Simulation summary

## Ni1 Pd1 Si2 [No. 26], (100) in-plane biaxial strain of -3%
PBE results
maximum distance from Pd to its first-shell neighbors: 2.784 Å
(100) out-of-plane strain: 4.003 %

## Ga2 La1 Pt3 [No. 191], +3% biaxial strain parallel to (0001), zero out-of-plane strain
r2SCAN results
electronic density of states near the Fermi level (within about 0.2 eV): 0.374 states/eV per atom
strain-induced change in total energy: 32.87 meV per atom
average of the two in-plane principal stresses (tension taken as positive): 8.867 GPa

## Ni1 O6 Pb2 W1 [No. 225], uniaxially strained by +2% along [001]
MACE-MPA-0 (machine-learned potential) results
strain-induced change in total energy: 2.401 meV per atom
uniaxial normal stress (compression negative): 2.884 GPa

## Cu1 Nb1 O7 Se2 [No. 63]
LDA+U results
harmonic average of the effective mass of holes over crystal directions: 2.258 mₑ

## O5 V1 W1 [No. 38]
LDA results
electronic density of states near the Fermi level (within about 0.2 eV): 0.430 states/eV per atom
spin polarisation in the vicinity of the Fermi level: 57.97 %
maximum spin magnetic moment on a single atom: 0.499 μ_B

## Ge1 O4 Si1 [No. 82]
r2SCAN results
theoretical smallest direct gap: 5.644 eV

## Ca1 In2 O6 Zr1 [No. 155]
r2SCAN results
average volume per atom: 13.1 Å^3/atom

## CdCoO2 [P4/mmm]
PBE results
remark: not the ground state
formation energy per atom: -0.61 eV/atom

## Ga5AlAs6 [Cm], +0.5% biaxial strain in the (001) plane
r2SCAN results
electron effective mass: 0.07 mₑ

## YGa4AlN6 [Cm]
PBE results
remark: without LO-TO splitting
highest Γ-point phonon frequency: 704 cm⁻¹

## C2 Ge1 Si4 Sn1 [No. 6], Pm ordered phase, 57% dissimilar pairs
PBEsol results
electronic density of states near the Fermi level (within about 0.4 eV): 0.167 states/eV per atom
ΔE relative to the Pm ordered structure (71% unlike pairs): 48.60 meV per atom

## C1 Fe1 Mn2 Sn1 [No. 123]
MACE-MPA-0 (machine-learned potential) results
formation energy per atom: -0.04 eV/atom

## Cl8 Li6 Mg1 [No. 225], (110) in-plane biaxial strain of -2.25%
LDA results
theoretical smallest direct gap: 5.981 eV

## Ba4 O12 Sn1 Zr3 [No. 123], (001) in-plane biaxial strain of +2%
PBE results
average volume per atom: 15.4 Å^3/atom

## Fe4 Ge2 Lu1 [No. 58]
PBE results
maximum spin magnetic moment on a single atom: 2.190 μ_B
measured: ordered moment = 0.44 μB (for Fe, by neutron diffraction)

## MgSn2O3, sheet, +1% uniaxial strain along a shortest lattice vector
LDA results
electron effective mass: 0.86 mₑ

## Ba1 O6 Pb1 Sn2 [No. 123], (001) in-plane biaxial strain of +0.8%
PBE results
average volume per atom: 14.5 Å^3/atom

## fcc Li
PBEsol results
average volume per atom: 20.4 Å^3/atom
measured: volume = 21.35 Å³/atom (diffraction)

## Pt1 Si1 V1 [No. 216], constrained to the TaPtSi lattice
PBEsol results
net magnetic moment μ: 0.33 Bohr magnetons per atom

## Ga2 In6 S1 Te7 [No. 38]
r2SCAN results
average volume per atom: 31.3 Å^3/atom

## 2H-ZnS
SevenNet-0 (machine-learned potential) results
remark: without LO-TO splitting
highest Γ-point phonon frequency: 297 cm⁻¹
measured: ZnS (F-43m): highest zone-centre phonon = 278 cm⁻¹ (at 16 K, by Raman scattering)

## Al3 Ni1 Ru1 [No. 107], (110) in-plane biaxial strain of +2%
SCAN results
theoretical band gap Eg: 0.00 eV

## alpha-quartz SiO₂ [No. 154]
GW (G₀W₀@PBE) results
theoretical band gap Eg: 8.70 eV
measured: band gap = 9.0 eV (quartz, approximate)

## P-AuBr, -4.5% [100] uniaxial strain, lateral dimensions fixed
vdW-DF-cx results
strain-induced change in total energy: 5.274 meV per atom
uniaxial normal stress (compression negative): -1.520 GPa